1. trigonal Ti2V4O9 (No. 165), (01-12) slab: r2SCAN+U+rVV10 surface energy per unit area 1.7 J/m^2
2. tetragonal ThOS (No. 129): DFT (r2SCAN) theoretical band gap 1.5 eV; vs experimental value: band gap = 2.22 eV (single crystal, single-crystal optical absorption)
3. trigonal GaSiO3 (No. 162), (10-11) slab: band alignment (HSE06, as a correction to r2SCAN+rVV10) (remark: about 0.7 eV more on a face of like energy) HSE06 conduction band offset at the most stable surface relative to Si 2.24 eV
4. rhombohedral RbAg4Sb2 (No. 166), (0001) slab: DFT (r2SCAN) surface energy per unit area 0.3 J/m^2
5. monoclinic PbZnB2O5 (No. 5): DD-r2SCANH with spin-orbit coupling theoretical band gap 5.6 eV
6. cubic Sr2OsH6 (No. 225): PBEsol ΔSCF, scaled to measurement estimated lowest 4f→5d absorption energy of Ce³⁺ 3.11 eV
7. Ag16Mg7ZnGe8O32 (I-4): DFT (r2SCAN) total magnetic moment per atom 0.0 μ_B/atom
8. tetragonal Cu3Ag4 (No. 139), (001) slab: RPBE surface energy per unit area 0.6 J/m^2